In2BiSb (space group No. 115) / WC / volume 37 Å³/atom
Sr2CaGaN3 (space group No. 123), sheared by +5.4% between the [110] and [001] axes / GGA-PBEsol (remark: without LO-TO splitting) / highest zone-center phonon 807 cm-1
Lu4CS2 (space group No. 65) / r²SCAN / formation energy -1.5 eV/atom
HfAgInSn (space group No. 47) / GGA-PBEsol / theoretical band gap 0.0 eV
InAl3P3As (space group R3m) / GGA-PBEsol / theoretical smallest direct gap 1.772 eV
ordered W0.5Mo0.5Pt (space group No. 123), at the lattice parameters of WMoRh2 / HSE / theoretical band gap 0.0 eV
AgPO3 (space group C2/m) / GGA-PBEsol (remark: without LO-TO splitting) / highest zone-center phonon 868 cm-1
Rb2NaCaF6 (space group Fm-3m), at 9 GPa / r²SCAN (remark: doubtful: a missing or small moment may come from starting with too little spin, or none) / density of states within about 0.2 eV of the Fermi level 1.804 states/eV per atom
VFeBi (space group No. 194) / GGA-PBEsol / elastic constant C33 251.5 GPa / elastic constant C44 21.42 GPa / Poisson's ratio (Hill average) 0.385 / longitudinal speed of sound in a polycrystal 4.050 km/s / transverse speed of sound in a polycrystal 1.753 km/s / elastic Debye temperature 237.1 K
HfSnO4 (space group No. 65), biaxially strained by -1.5% in the (001) plane / DD-r2SCANH / theoretical band gap 5.2 eV
YInW2O8 (space group No. 164) / HSE / theoretical band gap 5.2 eV
Mo4B2SnGe (space group P-6m2) / HSE / density of states within about 0.2 eV of the Fermi level 0.371 states/eV per atom
SrGa2H2 (space group No. 164) / GGA-PBEsol (remark: doubtful) / Drude plasma energy (along c) 1.556 eV / resistivity times mean free path, ρλ (along c) 114.5 10⁻¹⁶ Ω m²
strontium stannate (space group No. 74) / r2SCAN+D3(BJ)-ATM / lowest optical phonon at the zone centre (negative if imaginary) 73.43 cm⁻¹ / mean electronic relative permittivity 3.949 / long-wavelength refractive index (mean over directions) 1.987
barium orthothiophosphate (space group No. 166) / HLE16 / mean electronic relative permittivity 4.307 / long-wavelength refractive index (mean over directions) 2.075 / birefringence (extraordinary less ordinary index) -0.080
BeMgSn2P4 (space group No. 121), at the lattice parameters of BeMgSn2As4 / GGA-PBEsol (remark: without LO-TO splitting) / highest zone-center phonon 454 cm-1
Li2GaAlO4 (space group No. 82) / WC (remark: doubtful) / hole mass (harmonic mean over directions) 3.140 m_e
SrCa2O3 (space group No. 71) / RPA@r2SCAN / formation energy -2.9 eV/atom
PdB (space group No. 63) / HSE / density of states within about 0.2 eV of the Fermi level 0.270 states/eV per atom / mean Fermi velocity 7.559 10⁵ m/s
Ta4Cu3 (space group No. 191) / GGA-PBEsol (remark: without LO-TO splitting) / highest zone-center phonon 300 cm-1
Al2InP3 (space group P6322), -3.6% biaxial strain in the (10-10) plane, other dimensions held / LDA / density of states within about 0.4 eV of the Fermi level 0.269 states/eV per atom
MgLu3O (space group No. 47), at the lattice parameters of MgSc3O / rMS-RPBEl / density of states within about 0.2 eV of the Fermi level 0.670 states/eV per atom
Cu2ZnPbSe4 (space group No. 82), pressurized to 6 GPa / optB88-vdW / theoretical band gap 0.0 eV
ordered Ga0.4Al0.6N (space group No. 160), biaxially strained by -3.6% in the (0001) plane, cell otherwise fixed / GGA-PBEsol / theoretical band gap 2.8 eV [experiment: Ga0.4Al0.6N (alloy, wurtzite, P63mc): band gap 4.72 eV (film, 295 K, optical transmission)]